Calculated properties

In2PAs (P213) by r2SCAN meta-GGA -> a-axis length 7.350 Å, density ρ 5.614 g/cc, average nearest-neighbor distance 2.570 Å, shortest interatomic distance d<sub>min</sub> 2.529 Å
As2Se3, S substituting for Se (site 3 of 3) in a sheet, 1 in 18 by DFT (PBE) -> a-axis length 3.762 Å, cell parameter along the b axis 9.706 Å, geometric thickness (center to center of the outermost atoms) 5.797 Å, ⟨d⟩ from the doped site to its 3 NNs 2.489 Å, per-atom area change ΔA/A<sub>0</sub> -0.488 %
RbKTiCl6 (No. 216), Sb_Ti, 1 in 4 by DFT (PBEsol) -> a-axis length 9.854 Å, ⟨d⟩ from the doped site to its 6 NNs 2.503 Å, change in average atomic volume 2.226 %
cubic Al<sub>2</sub>Rh (No. 225), Ni<sub>Al</sub>, 1 in 16 by r2SCAN meta-GGA -> a-axis length 5.805 Å, ⟨d⟩ from the doped site to its 4 NNs 2.464 Å, change in average atomic volume -1.097 %
ZrN (I4/mmm), under -0.75% of biaxial strain in the (001) plane by DFT (PBE) -> a-axis length 3.224 Å, c 4.612 Å
monoclinic ordered Ge<sub>0.125</sub>Si<sub>0.875</sub> (No. 6) by r2SCAN meta-GGA -> a-axis length 6.365 Å, cell parameter along the b axis 3.847 Å, c 6.663 Å
Tl2Ga2SSe3 (P3m1), P substituting for Se (site 2 of 3), 8.33% P by PBE+D3(BJ) -> a-axis length 3.906 Å, c 16.08 Å, ⟨d⟩ from the doped site to its 3 NNs 2.362 Å, change in average atomic volume -1.002 %
monoclinic ordered Hf<sub>0.5</sub>Ti<sub>0.5</sub>O<sub>2</sub> (No. 12) by r2SCAN meta-GGA -> a-axis length 12.63 Å, cell parameter along the b axis 3.851 Å, c 6.761 Å, cell angle beta (conventional cell) 106.7 °
tetragonal palladium silicide (No. 139), under +1.5% of biaxial strain in the (001) plane by DFT (PBEsol) -> a-axis length 4.062 Å, c 5.535 Å
L21 AlRu<sub>2</sub>Ti by DFT (PBEsol) -> a-axis length 6.024 Å
GaSb (R3m), Si substituting for Ga, under -1.5% of biaxial strain in the (111) plane, 1 in 16 by DFT (PBE) -> a-axis length 4.328 Å, c 10.88 Å, ⟨d⟩ from the doped site to its 4 NNs 2.647 Å, change in average atomic volume 0.378 %
Heusler Ni2MnSn (Fm-3m), In substituting for Sn, 12.5% In by DFT (PBEsol) -> a-axis length 5.962 Å, ⟨d⟩ from the doped site to its 8 NNs 2.603 Å, change in average atomic volume -0.004 %
rock-salt scandium nitride (No. 225), Ti<sub>Sc</sub>, 12.5% Ti by DFT (PBE) -> a-axis length 4.476 Å, ⟨d⟩ from the doped site to its 6 NNs 2.184 Å, change in average atomic volume -2.747 %
Mo2STe3 (P3m1), Sb substituting for Te (site 3 of 3), 8.33% Sb by rev-vdW-DF2 -> a-axis length 3.424 Å, c 13.60 Å, ⟨d⟩ from the doped site to its 3 NNs 2.776 Å, change in average atomic volume -0.912 %
orthorhombic Sn<sub>2</sub>V (No. 70) by DFT (PBE) -> a-axis length 5.522 Å, cell parameter along the b axis 9.502 Å, c 18.77 Å, density ρ 7.779 g/cc, average nearest-neighbor distance 2.797 Å, shortest interatomic distance d<sub>min</sub> 2.749 Å [observed: a = 5.485, b = 9.488, c = 18.667 Å (diffraction, on the paper's own axes)]
orthorhombic Ga<sub>2</sub>LuO<sub>6</sub>Y (No. 44), Cl<sub>O</sub> (next to 2 Ga and 1 Lu), 8.33% Cl by r2SCAN meta-GGA -> a-axis length 5.453 Å, cell parameter along the b axis 8.214 Å, c 5.433 Å, ⟨d⟩ from the doped site to its 3 NNs 2.496 Å, change in average atomic volume 11.44 %
monoclinic S<sub>8</sub>SnTi<sub>2</sub>Zr (No. 3) by rev-vdW-DF2 -> a-axis length 5.750 Å, cell parameter along the b axis 7.134 Å, c 6.114 Å, density ρ 3.722 g/cc, average nearest-neighbor distance 2.459 Å, cell angle beta (conventional cell) 90.38 °
orthorhombic CoFe<sub>3</sub>NiPd (No. 38), Pt<sub>Pd</sub>, 16.7% Pt by DFT (PBE) -> a-axis length 3.604 Å, cell parameter along the b axis 3.718 Å, c 10.95 Å, ⟨d⟩ from the doped site to its 12 NNs 2.612 Å, change in average atomic volume 0.098 %
trigonal Al<sub>3</sub>CoNiRu (No. 156) by DFT (PBE) -> a-axis length 4.128 Å, c 5.060 Å
TaPbPCl (P3m1) by PBE+D3(BJ) -> a-axis length 3.310 Å, c 9.506 Å, density ρ 8.370 g/cc, average nearest-neighbor distance 2.540 Å, average interlayer spacing 9.506 Å
tetragonal AlCr<sub>4</sub>CuS<sub>8</sub> (No. 119) by DFT (PBE) -> a-axis length 7.045 Å, c 9.965 Å
TaMoN (P4/nmm), C substituting for N, 1 in 8 by r2SCAN meta-GGA -> a-axis length 3.089 Å, c 7.818 Å, ⟨d⟩ from the doped site to its 6 NNs 2.192 Å, change in average atomic volume 0.382 %
orthorhombic ordered In<sub>0.5</sub>Al<sub>0.25</sub>Ga<sub>0.25</sub>As<sub>0.25</sub>Sb<sub>0.75</sub> (No. 38) by DFT (PBEsol) -> a-axis length 4.388 Å, cell parameter along the b axis 8.827 Å, c 12.46 Å
rhombohedral CaCdF<sub>4</sub> (No. 166) by DFT (PBE) -> a-axis length 3.887 Å, c 19.12 Å
trigonal barium disilicide (No. 164), K<sub>Ba</sub>, 1 in 9 by DFT (PBE) -> a-axis length 4.059 Å, c 5.424 Å, ⟨d⟩ from the doped site to its 6 NNs 3.334 Å, change in average atomic volume 0.267 %
tetragonal BiLuNi (No. 119), Si<sub>Bi</sub>, under -1% of biaxial strain in the (001) plane, 1 in 8 by DFT (PBEsol) -> a-axis length 4.413 Å, c 6.285 Å, ⟨d⟩ from the doped site to its 4 NNs 2.595 Å, change in average atomic volume -0.971 %
C (Fmmm) by rVV10 -> a-axis length 2.471 Å, cell parameter along the b axis 4.277 Å, c 6.814 Å, density ρ 2.216 g/cc, average nearest-neighbor distance 1.425 Å, average interlayer spacing 3.407 Å [observed: a = 2.456, b = 4.254, c = 6.696 Å (diffraction, on the paper's own axes); C (phase not stated): density 3.52 g/cm³ (denser of two forms listed)]
W3Ag (Pm-3m) by DFT (PBEsol) -> a-axis length 3.971 Å, density ρ 17.49 g/cc, average nearest-neighbor distance 2.808 Å, shortest interatomic distance d<sub>min</sub> 2.808 Å
indium nitride, Pb<sub>In</sub>, 1 in 18 by DFT-LDA -> a-axis length 3.515 Å, c 5.693 Å, ⟨d⟩ from the doped site to its 4 NNs 2.200 Å, change in average atomic volume 1.139 %
monoclinic ordered In<sub>0.5</sub>Ga<sub>0.5</sub>P (No. 8), Hf<sub>In</sub> (site 1 of 2), 16.7% Hf by DFT (PBEsol) -> a-axis length 6.923 Å, cell parameter along the b axis 12.04 Å, c 6.887 Å, ⟨d⟩ from the doped site to its 4 NNs 2.487 Å, change in average atomic volume 0.198 %
monoclinic Al<sub>3</sub>Pd<sub>2</sub> (No. 12), Ag<sub>Pd</sub>, under -1.5% of biaxial strain in the (11-20) plane, 1 in 12 by DFT (PBEsol) -> a-axis length 7.166 Å, cell parameter along the b axis 4.264 Å, c 5.086 Å, ⟨d⟩ from the doped site to its 11 NNs 2.706 Å, change in average atomic volume 0.447 %
rhombohedral As<sub>3</sub>Cd<sub>4</sub>Cs (No. 166) by r2SCAN meta-GGA -> a-axis length 4.516 Å, c 38.51 Å, density ρ 5.913 g/cc, average nearest-neighbor distance 2.813 Å, shortest interatomic distance d<sub>min</sub> 2.655 Å